DFT results

rhombohedral scandium aluminate (ScAlO3) [R3c, rhombohedral] / revPBE / theoretical minimum direct band gap: 4.904 eV
zinc-blende ZnSe [F-43m] / rev-vdW-DF2 / effective mass of electrons: 0.09 m_0; vs experiment: electron mass = 0.17 m_e